DFT results

Ca2WSeO8 (space group P2/c), +1.5% uniaxial strain parallel to [100] | PBEsol | conduction-band effective mass 1.06 m_0
strontia (space group Pm-3m), under an applied pressure of 5 GPa | LDA | atomic volume 13.5 Å3/atom [experiment: SrO (Fm-3m) at ambient pressure: volume 14.99 Å³/atom (diffraction)]